Simulation summary

HSE06 run on K2SrCd2Te4 [C2/m, #12], biaxial ε∥ = -0.8%, (010) plane finished: cell parameter a = 17.45 Å, lattice constant b = 4.647 Å, c = 8.662 Å, mass density = 4.538 g cm⁻³, avg. NN distance rNN = 3.057 Å, shortest Te–X distance (X in the first shell) = 2.769 Å
r²SCAN run on B19 TiAu [Pmma, #51] finished: cell parameter a = 4.604 Å, lattice constant b = 2.983 Å, c = 4.923 Å, mass density = 12.02 g cm⁻³, avg. NN distance rNN = 2.832 Å, shortest Au–X distance (X in the first shell) = 2.832 Å; vs experimental value: a = 4.632, b = 2.949, c = 4.886 Å (polycrystal, 300 K, X-ray diffraction, on the paper's own axes)
r²SCAN run on ordered Hf0.5Zr0.5TiVRu [P-4m2, #115] finished: cell parameter a = 4.536 Å, c = 6.426 Å, mass density = 8.410 g cm⁻³, avg. NN distance rNN = 2.765 Å
r²SCAN run on VRh3 [Pm-3m], +1.6% biaxial strain in the (111) plane finished: cell parameter a = 3.809 Å, mass density = 10.81 g cm⁻³, avg. NN distance rNN = 2.672 Å, shortest V–X distance (X in the first shell) = 2.672 Å, longest center-to-vertex distance in the V coordination polyhedron = 2.715 Å, εzz (z normal to the (111) plane) = -0.792 %; vs experimental value: unstrained VRh3 (L1_2, Pm-3m): a = 3.795 Å
r²SCAN run on CoIn2 [Fddd, #70] finished: cell parameter a = 5.161 Å, lattice constant b = 9.487 Å, c = 17.68 Å, mass density = 8.857 g cm⁻³, avg. NN distance rNN = 2.657 Å, shortest Co–X distance (X in the first shell) = 2.653 Å; vs experimental value: a = 5.3, b = 9.405, c = 17.858 Å (295 K, X-ray diffraction, on the paper's own axes), density = 8.68 g/cm³ (CuMg2 type)
PBEsol run on Hg2InBi5 [Cm] finished: cell parameter a = 9.627 Å, lattice constant b = 8.827 Å, c = 6.961 Å, mass density = 11.28 g cm⁻³, avg. NN distance rNN = 3.110 Å, lattice parameter β (conventional cell) = 129.0 °
HSE06 run on stannite-type Cu2ZnSiTe4 finished: cell parameter a = 5.993 Å, c = 11.97 Å, mass density = 5.645 g cm⁻³, avg. NN distance rNN = 2.568 Å, shortest Si–X distance (X in the first shell) = 2.541 Å, longest center-to-vertex distance in the Si coordination polyhedron = 2.541 Å; vs experimental value: a = 5.98, c = 11.78 Å (tetragonal), density = 5.77 g/cm³ (stannite, 300 K, X-ray)
HSE06 run on orthorhombic CaZrO3 [Pnma] finished: cell parameter a = 5.763 Å, lattice constant b = 8.013 Å, c = 5.582 Å, mass density = 4.620 g cm⁻³, avg. NN distance rNN = 2.142 Å, shortest Zr–X distance (X in the first shell) = 2.090 Å; vs experimental value: a = 4.02 Å (perovskite, pseudocubic cell, on the paper's own axes), density = 4.621 g/cm³ (perovskite type, X-ray cell volume)